V12Zn3HgN2 in I4mm
functional: DFT-PBEsol
volume: 12.4 Å³/atom

SrPd2InSn, (100) slab, about 9 Å thick, orientation given in the ordered crystal's axes, with lead in place of the outermost tin
functional: vdW-DF2
work function: 4.02 eV

YScRhPt in P4mm
functional: DFT-PBEsol
lowest optical phonon at the zone centre (negative if imaginary): 88.83 cm⁻¹

ZrW2MoSe8 in Pmm2
functional: r²SCAN+D3(BJ)
reflectance at 589 nm: 35.96 %
refractive index at 589 nm: 3.873
extinction coefficient at 589 nm: 0.666
refractive index at 193 nm: 1.822
extinction coefficient at 193 nm: 2.235

Ba2Ir3AgSn4 in C222, substitutional bismuth impurity at the tin site (Bi_Sn) (site 1 of 3), 1/12 substitution
functional: DFT (LDA)
density of states within about 0.4 eV of the Fermi level: 0.680 states/eV per atom

Cs3ClBr2 in P-3m1, (10-10) surface, 8.7 Å film
functional: vdW-DF3-opt2
electron affinity: 2.25 eV

PbCdOCl2 in P21/c
functional: DFT-HSE06
calculated smallest direct gap: 4.452 eV

Ba4GeP in P4/mmm, substitutional arsenic impurity at the phosphorus site (As_P), 1/4 substitution
functional: DFT-HSE06
density of states within about 0.4 eV of the Fermi level: 0.465 states/eV per atom

Mn3Fe4 in R3, substitutional ruthenium impurity at the iron site (Ru_Fe) (site 2 of 2), 1/20 substitution
functional: DFT-HSE06
remark: doubtful: it includes the strain energy of another functional's geometry
substitution energy: -11.86 eV

Zr3Ni4Ge4 in Immm
functional: SG4
volume: 14.7 Å³/atom

Zr3Al2 in P42/mnm, substitutional hafnium impurity at the zirconium site (Hf_Zr) (site 2 of 3), 1/24 substitution
functional: DFT-r2SCAN
substitution energy: 0.16 eV

Y6BiSe5 in C2/m
functional: DFT-r2SCAN
lattice constant a: 7.166 Å
lattice constant b: 12.42 Å
lattice constant c: 7.204 Å

AuCu2Zn (110) in Pmm2, 4.3 Å thick
functional: HSE12s
remark: doubtful: it includes the strain energy of another functional's geometry
surface energy: 0.89 J/m2

BaPtGa (100) in P4/nmm, 9.3 Å thick
functional: rev-vdW-DF2
remark: doubtful: it includes the strain energy of another functional's geometry
surface energy: 0.71 J/m2

Pt2Pd9Cu in P4/mmm, neutral antisite copper on the platinum sublattice (Cu_Pt), 48-atom supercell
functional: DFT-r2SCAN
density of states within about 0.4 eV of the Fermi level: 1.429 states/eV per atom

Pb6Se5Te in C2/m, (010) surface, 6.5 Å film
functional: DFT-HSE06
remark: doubtful: it includes the strain energy of another functional's geometry
surface energy: 0.56 J/m2

Ba2Ag2S2Se in C2/m
functional: DFT-HSE06
remark: doubtful
hole mass (harmonic mean over directions): 0.611 m_e

Hf3S4SeTe in Cm, freestanding sheet, 2 layers thick
functional: HSE12s
calculated smallest direct gap: 0.852 eV

In3Ga2As2Sb3 (100) in I-4m2, 4.4 Å thick
functional: r²SCAN+rVV10
calculated band gap: 0.63 eV

Mg2Pd in I41/amd, neutral palladium-site vacancy (V_Pd), 48-atom supercell
functional: MS-PBEl
density of states within about 0.4 eV of the Fermi level: 0.393 states/eV per atom

MgScAu in P-62m
functional: DFT-r2SCAN
lattice constant a: 7.390 Å
lattice constant c: 3.818 Å

SnSSe in F-43m, (110) surface, 9.4 Å film
functional: HISS
electron affinity: 4.81 eV

Au3Sn2Ge2 (001) in C2/m, 6.2 Å thick
functional: DFT-r2SCAN
work function: 4.32 eV

TiNbAl2 in I-4m2, Ga substituting for Al (site 1 of 2), 1 in 18
functional: DFT-HSE06
remark: doubtful: it includes the strain energy of another functional's geometry
substitution energy: -0.05 eV

Sr2CuGe2O7 in P-421m, (100) surface, 4.1 Å film
functional: DFT-PBEsol
ionization energy: 4.94 eV

Mn2AuC (11-20) in R-3m, 4.3 Å thick
functional: WC
net magnetic moment: 1.41 μB/atom

CdCl2-type cobalt chloride
functional: r²SCAN+rVV10
calculated band gap: 1.49 eV
lab value: optical gap = 3.35 eV (single crystal, charge-transfer absorption edge)

SrScCuTe3 in Cmcm
functional: SevenNet-l3i5 (machine-learned potential)
bulk modulus: 37 GPa

americium(III) chloride (AmCl3) in P63/m, neutral lithium interstitial (Li_i), 24-atom supercell
functional: DFT-PBEsol
net spin moment of the cell: 37 μB
largest spin moment on one atom: 5.895 μB

Ir3PtNi4Si8 in Pm, neutral nickel self-interstitial (Ni_i), 32-atom supercell
functional: DFT-r2SCAN
remark: doubtful: the result may have an error that comes from the set-up or the analysis
largest shift of a host atom: 2.215 Å

W7Mo5 (100) in C2/m, 6.7 Å thick
functional: HSE12s
calculated band gap: 0.00 eV

Zn4In2AsPN8 in Pm
functional: DFT-r2SCAN
remark: doubtful
hole mass (harmonic mean over directions): 1.012 m_e